First-principles data

According to optB88-vdW, Ni2SiO4 (Fd-3m) (remark: in its own antiferromagnetic order) has a magnetization M of 0.00 μB per atom.
According to PBE0, CrB-type NiB has an average volume per atom of 7.8 Å^3/atom. Experiment gives NiB (Cmcm) a volume of 8.02 Å³/atom (diffraction).